{"compound": "MgBiSbF12", "space_group": "P1, triclinic", "system": "ε_biax = +3% in the (001) plane", "method": "rVV10", "volume [Å³/atom]": 14.2}
{"compound": "NiPd2O4", "space_group": "Cmmm, orthorhombic", "method": "r2SCAN+rVV10", "volume [Å³/atom]": 11.5}
{"compound": "RbMgAuS2", "space_group": "Cmme, orthorhombic", "method": "DFT (r2SCAN)", "volume [Å³/atom]": 25.8}
{"compound": "MgHg5SSe5", "space_group": "Cm", "method": "SevenNet-0 (machine-learned potential)", "volume [Å³/atom]": 27.4}
{"compound": "Sc2AlN3", "space_group": "Pmmm, orthorhombic", "method": "hybrid DFT (HSE06)", "volume [Å³/atom]": 10.4}
{"compound": "MgZn2O3", "space_group": "Cc", "method": "WC", "volume [Å³/atom]": 11.9}
{"compound": "ordered TiTa0.5Nb0.5Ru2", "space_group": "P4/mmm, tetragonal", "method": "DFT (r2SCAN)", "volume [Å³/atom]": 15.1}
{"compound": "Na2LaBiSeS3", "space_group": "Pm, monoclinic", "method": "DFT-PBEsol", "volume [Å³/atom]": 24.9}
{"compound": "pyrite-type MgO2", "method": "PET-OMAD-S (machine-learned potential)", "volume [Å³/atom]": 9.5}
{"compound": "RuNiP", "space_group": "F-43m, cubic", "method": "SevenNet-0 (machine-learned potential)", "volume [Å³/atom]": 13.2}
{"compound": "BaCa4Bi2O2", "space_group": "Pmm2, orthorhombic", "method": "DFT-PBEsol", "volume [Å³/atom]": 25.7}
{"compound": "ordered Ga0.5Al0.5BN2", "space_group": "R3m, rhombohedral", "system": "ε_biax = +1% in the (0001) plane", "method": "DFT (r2SCAN)", "volume [Å³/atom]": 8.5}
{"compound": "HfV2C2", "space_group": "R-3m, rhombohedral", "method": "DFT-PBEsol", "volume [Å³/atom]": 11.4}
{"compound": "ordered Sr0.5Ca0.5TiN2", "space_group": "P4mm, tetragonal", "method": "r2SCAN0", "volume [Å³/atom]": 13.8}
{"compound": "In4Sn4BiSb3", "space_group": "P-43m, cubic", "method": "DFT (LDA)", "volume [Å³/atom]": 30.8}
{"compound": "Pb4SSe2Te", "space_group": "P2/m", "system": "+0.8% biaxial strain in the (001) plane", "method": "BEEF-vdW", "volume [Å³/atom]": 31.8}
{"compound": "ordered CuGa0.5Al0.5O2", "space_group": "Pmma, orthorhombic", "method": "SG4", "volume [Å³/atom]": 10.4}
{"compound": "chalcopyrite BeSnAs2", "space_group": "I-42d", "method": "vdW-DF2", "volume [Å³/atom]": 24.5}
{"compound": "6H-SiC", "experiment": "volume 10.36 Å³/atom (6-layer polytype, diffraction)", "method": "GFN1-xTB (tight binding)", "volume [Å³/atom]": 11.3}
{"compound": "MgAu2F8", "space_group": "C2/m", "system": "-4.5% biaxial strain in the (001) plane", "experiment": "unstrained MgAu2F8 (P21/c): volume 14.02 Å³/atom (diffraction)", "method": "rVV10", "volume [Å³/atom]": 13.2}
{"compound": "CaNi3Al2", "space_group": "P6/mmm, hexagonal", "system": "at 4 GPa", "method": "LAK", "volume [Å³/atom]": 14.9}
{"compound": "TlLiMg3O4", "space_group": "Cm", "method": "DFT-PBEsol", "volume [Å³/atom]": 12.6}
{"compound": "AgCdScSe3", "space_group": "Cm, monoclinic", "method": "PET-OMat-S (machine-learned potential)", "volume [Å³/atom]": 28.8}
{"compound": "RuPdNi2Si8", "space_group": "P4/mmm, tetragonal", "method": "DFT (r2SCAN)", "volume [Å³/atom]": 14.1}
{"compound": "ordered Al0.25Ga0.75P", "space_group": "P3m1, trigonal", "method": "DFT (LDA)", "volume [Å³/atom]": 20.1}
{"compound": "NaRhS2", "space_group": "R-3m", "method": "DFT (LDA)", "volume [Å³/atom]": 16.8}
{"compound": "In2Al2N3Sb", "space_group": "Pm, monoclinic", "system": "ε_biax = +1.5% in the (100) plane", "method": "hybrid DFT (HSE06)", "volume [Å³/atom]": 16.9}
{"compound": "ZrMoN", "space_group": "P4/nmm, tetragonal", "method": "optB88-vdW", "volume [Å³/atom]": 13.7}
{"compound": "Cu2CdSiS3Se", "space_group": "Cm, monoclinic", "method": "DFT-PBEsol", "volume [Å³/atom]": 19.4}
{"compound": "ScTiFeRe3", "space_group": "R3m, rhombohedral", "method": "DFT (r2SCAN)", "volume [Å³/atom]": 16.0}
{"compound": "1T-PtS2", "system": "at 6 GPa", "experiment": "PtS2 (P-3m1) at ambient pressure: volume 18.26 Å³/atom (diffraction)", "method": "SCAN+rVV10", "volume [Å³/atom]": 16.3}
{"compound": "AlBiO4", "space_group": "P3121", "method": "DFT (r2SCAN)", "volume [Å³/atom]": 15.4}